[r2SCAN+rVV10] Ni2Te (P4/nmm, no. 129): volume = 15.2 Å³ per atom
[DD-r2SCANH with spin-orbit coupling] K3O8V2Y (P-3m1, no. 164): calculated band gap = 6.67 eV
[r²SCAN] RhZn2 (I41/amd): magnetic moment = 0.00 μB per atom
[HSEsol] NaBeSb (P4/nmm): volume = 20.8 Å³ per atom; vs measured: NaBeSb (P63/mmc): volume 23.10 Å³/atom (diffraction)